Ca3Ir2Zn3 (space group Cmcm) by r²SCAN => field gradient Vzz (Ir) -10.1 ×10²¹ V/m², field gradient's asymmetry (Ir) 0.83, quadrupole coupling size (Ir) 200 MHz, highest NQR line (Ir) 111 MHz
HgBe2Br6 (space group C2/c) by r2SCAN+rVV10 => field gradient Vzz (Hg) -15.0 ×10²¹ V/m², field gradient's asymmetry (Hg) 0.57, quadrupole coupling size (Hg) 140 MHz, highest NQR line (Hg) 73.6 MHz
alpha-hydrogen iodate by r2SCAN+rVV10 => rms displacement at 298 K (O, a) 0.119 Å, rms displacement at 298 K (O, b) 0.114 Å, rms displacement at 298 K (O, c) 0.114 Å
Fe3Rh12Ir (space group P4/mmm) by r2SCAN with spin–orbit coupling => magnetic anisotropy constant -1.50 MJ/m³, magnetic anisotropy energy -0.68 meV per magnetic atom
NaSiBO4 (space group P63) by r²SCAN => powder d 0.07 pm/V, largest d with pump and harmonic polarised alike 0.08 pm/V, Miller ratio 0.020 pm/V
calcium nickel nitride (space group P42/mmc) by r²SCAN => formation energy -0.8 eV/atom
Mg5PdAu2In2 (space group P4/mbm) by r²SCAN => field gradient Vzz (Au) -7.11 ×10²¹ V/m², field gradient's asymmetry (Au) 0.99
YV2Pd9 (space group P4/mmm) by r2SCAN with spin–orbit coupling => orbital moments (spins along c, V) -0.002 μB, orbital moments (spins along a, V) 0.004 μB
MgPd3Au3 (space group P63/m) by r²SCAN => field gradient's asymmetry (Pd) 0.36
barium metaniobate (space group Pbam), Nb self-interstitial by r2SCAN with HSE06 band edges (remark: further charges may be stable) => emission width at 300 K (hole capture at charge +3) 0.60 eV
Nb12PtAl3 (space group Pmmm) by r²SCAN => field gradient Vzz (Pt) -1.82 ×10²¹ V/m², field gradient's asymmetry (Pt) 0.80
LiI (space group Fm-3m) by revPBE+D3 (remark: without LO-TO splitting) => highest zone-center phonon 188 cm-1 [experimental value: LiI (Fm-3m): highest zone-centre phonon = 144 cm⁻¹ (film, far-infrared transmission)]
calcium pyrotantalate (space group C2/m), W incorporated on the Ta sublattice, Δμ at the growth limit of lowest defect ΔHf by r2SCAN with HSE06 band edges (remark: further charges may be stable) => formation energy with Fermi level at valence band top (charge +1) -3.49 eV, formation energy with Fermi level at valence band top (charge 0) 0.80 eV, formation energy with Fermi level at valence band top (charge -1) 6.08 eV, formation energy with Fermi level at valence band top (charge -2) 11.83 eV
K2BiAuCl6 (space group P1) by r2SCAN+rVV10 => field gradient Vzz (Au) -36.2 ×10²¹ V/m², field gradient's asymmetry (Au) 0.16
Hf2Ni5Ir (space group Pbam) by r²SCAN => quadrupole coupling size (Ir) 299 MHz, highest NQR line (Ir) 151 MHz
BaPdAs2 (space group Cmcm), electron carriers by r2SCAN with spin–orbit coupling (remark: The undoped crystal's own electrons and holes change the coefficient by 10 μV/K or more up to 10²¹ per cm³ at 300 K, up to 10²¹ at 600 K and up to 10²¹ at 900 K, and the second set's often at heavier doping and lower temperature too. Those values, of which some even have their sign reversed, hang on the overlap, and on giving electrons and holes the same relaxation time. r2SCAN can close a real gap) => Seebeck coefficient at 600 K (doping 1e+21 per cm³) -5 μV/K